Computed values

Experiment gives CdSe (P63mc) a band gap of 1.74 eV (300 K). PBE+D4 predicts that cadmoselite (CdSe) has a calculated E$_{g}$ of 0.67 eV.
In the lab, unstrained ZrSiS (tetragonal layered, P4/nmm) shows a band gap of 0 eV (metallic, no gap). r²SCAN predicts that tetragonal ZrSiS [P4/nmm] ((110) plane strained biaxially by +1.6%, remaining dimensions unchanged) has a calculated E$_{g}$ of 0.00 eV.
In the lab, PtAl (P213) shows a band gap of 0 eV (a metal, no gap). SCAN gives B20 PtAl [P2$_{1}$3] a calculated E$_{g}$ of 0.00 eV.
When MoTe2 (P63/mmc) is measured, the band gap is 1.0 eV (indirect, bulk). GW (G₀W₀@PBEsol) gives 2H-MoTe$_{2}$ a calculated E$_{g}$ of 1.03 eV.
Experimentally, unstrained BN (phase not stated) has a band gap of 6.4 eV (300 K, indirect). GW (G₀W₀@PBE) gives orthorhombic BN [Fmm2] ((010) biaxial strain, ε = -2.4%) a calculated E$_{g}$ of 5.11 eV.
In the lab, GeS0.25Se0.75 (alloy, Pnma) shows a band gap of 1.27 eV (nanostructure, diffuse reflectance). GGA-PBEsol gives tetragonal Ge$_{4}$SSe$_{3}$ [P4/mmm] a calculated E$_{g}$ of 0.00 eV.
Experiment gives unstrained SiC (6H, P63mc) a band gap of 3.0 eV (300 K). GFN1-xTB (tight binding) gives 51R-SiC (ε_[0001] = +1.5%, uniaxial) a calculated E$_{g}$ of 2.23 eV.
Measurements on Al0.5In0.5N (alloy, wurtzite, P63mc) find an optical gap of 2.56 eV (film, sputtered on sapphire, degenerate n-type 10^20-10^21 cm-3, Burstein-Moss shifted). HSE06@PBE gives InAlN2 [P3m1] (+0.5% uniaxial strain along [0001]) a calculated E$_{g}$ of 2.01 eV.
HSE06+D3(BJ) gives hexagonal GaBNAs [P$\bar{6}$m2] a calculated E$_{g}$ of 0.49 eV.
GGA-PBE predicts that hexagonal LaRe$_{3}$Si$_{2}$ [P6/mmm] ((0001) plane strained biaxially by +3%, remaining dimensions unchanged) has a calculated E$_{g}$ of 0.00 eV.
In experiments on CdCl2 (R-3m), the band gap is 6.4 eV (single crystal, near-normal-incidence reflectance). HSE06@PBE gives CdCl2 [R-3m] a calculated E$_{g}$ of 4.71 eV.
In the lab, RuSi0.5Ge0.5 (alloy, P213) shows a band gap of 0.2 eV (electrical transport). PBE+rVV10L gives monoclinic Ru$_{2}$GeSi [P2$_{1}$] a calculated E$_{g}$ of 0.16 eV.
LDA gives hexagonal ZrMoN$_{2}$ [P$\bar{6}$m2] ((0001) biaxial strain, ε = +2%) a calculated E$_{g}$ of 0.00 eV.
GGA-PBEsol predicts that TaNbCo4 [P-6m2] (+1.2% biaxial strain in the (0001) plane) has a calculated E$_{g}$ of 0.00 eV.
GGA-PBE predicts that monoclinic Li$_{2}$ScBiS$_{4}$ [C2/m] has a calculated E$_{g}$ of 1.65 eV.
r2SCANh gives ZnCr2O4 [Fd-3m] (remark: not the ground state) a calculated E$_{g}$ of 3.58 eV.
HSE06@PBE gives CdHg2Te3 [C2] (-0.75% uniaxial strain along [100]) a calculated E$_{g}$ of 0.86 eV.
GGA-PBE predicts that orthorhombic In$_{2}$GaAl$_{2}$Sb$_{5}$ [Imm2] (remark: doubtful: the gap is so narrow that the bands may be crossed or inverted) has a calculated E$_{g}$ of 0.09 eV.
HSE predicts that K2Na3F5 [I4/mmm] has a calculated E$_{g}$ of 8.02 eV.
HSE06@PBE predicts that orthorhombic SnSi$_{2}$O$_{6}$ [C222] (lattice parameters set to GeSi$_{2}$O$_{6}$ values) has a calculated E$_{g}$ of 5.12 eV.
GGA-PBE predicts that rhombohedral LaYAl$_{2}$O$_{6}$ [R32] has a calculated E$_{g}$ of 4.45 eV.
PBE0@PBE predicts that trigonal Na$_{2}$BaMgPNO$_{8}$ [P3] has a calculated E$_{g}$ of 7.25 eV.
Measurements on MgZnO2 (alloy, P63mc) find a band gap of 4.5 eV (film). PBE0@PBE predicts that monoclinic MgZnO$_{2}$ [Cm] (Cm atomic arrangement with 50% mixed pairs) has a calculated E$_{g}$ of 4.31 eV.
In the lab, InTe (I4/mcm) shows a band gap of 0.22 eV (polycrystal, optical absorption). HSE06@PBE predicts that hexagonal InTe [P$\bar{6}$m2] has a calculated E$_{g}$ of 0.72 eV.
HSE06@PBE gives Al3PAs2 [I-4m2] a calculated E$_{g}$ of 2.11 eV.
Experiment gives Ge2SSe (alloy, Pnma) a band gap of 1.38 eV (polarised absorption and photoreflectance). rVV10 predicts that Ge2SSe [Pmn21] has a calculated E$_{g}$ of 1.02 eV.
Measurements on InP (P63mc) find a band gap of 1.42 eV (nanostructure, 300 K, photoluminescence). GW (G₀W₀@PBE) predicts that wurtzite InP [P6$_{3}$mc] has a calculated E$_{g}$ of 1.35 eV.
GGA-PBEsol gives orthorhombic Ni$_{2}$CuIn [Amm2] a calculated E$_{g}$ of 0.00 eV.
HSE03 gives monoclinic Y$_{2}$HfTiO$_{7}$ [Cm] a calculated E$_{g}$ of 5.69 eV.
rev-vdW-DF2 gives WRuO4 [Cmmm] a calculated E$_{g}$ of 0.00 eV.
r²SCAN gives trigonal Ga$_{4}$TeSe$_{2}$S [P3m1] (P3m1 atomic arrangement with 25% mixed pairs) a calculated E$_{g}$ of 1.00 eV.
In the lab, BaZrO3 (Pm-3m) shows a band gap of 5.3 eV (cubic perovskite). GGA-PBEsol predicts that cubic BaZrO3 [Pm-3m] (started as Amm2) has a calculated E$_{g}$ of 3.17 eV.